Simulation summary

- SrLaZnRuO6 [Pc]: r2SCAN G 62 GPa, tensile modulus 164 GPa
- Ca2BiGaO6 [R3]: r2SCAN G 63 GPa, tensile modulus 164 GPa
- Sc6AsS5 [C2/m]: r2SCAN G 58.8 GPa, tensile modulus 148 GPa
- SrNb2O4 [Pbcm]: r2SCAN G 80 GPa, tensile modulus 207 GPa
- CaZn2N2 [P-3m1]: r2SCAN+rVV10 G 93 GPa, tensile modulus 227 GPa
- caesium hypophosphite (CsH2PO2) [Pnma]: r2SCAN G 3 GPa, tensile modulus 9 GPa
- ZrCu2P2 [P-3m1]: PBEsol G 62 GPa, tensile modulus 163 GPa
- VTcOF5·4H2O [P21]: r2SCAN+U+rVV10 G 30 GPa, tensile modulus 73 GPa
- Li2FeW2O8 [P-1]: r2SCAN+U G 56 GPa, tensile modulus 143 GPa
- Co3GaGe2 [P6/mmm]: r2SCAN G 90 GPa, tensile modulus 224 GPa
- brucite MDH: r2SCAN+rVV10 G 46 GPa, tensile modulus 109 GPa; vs experimental value: shear modulus = 35.8 GPa (Brillouin elastic constants)
- Zn4BeS5 [I-4]: r2SCAN G 41 GPa, tensile modulus 105 GPa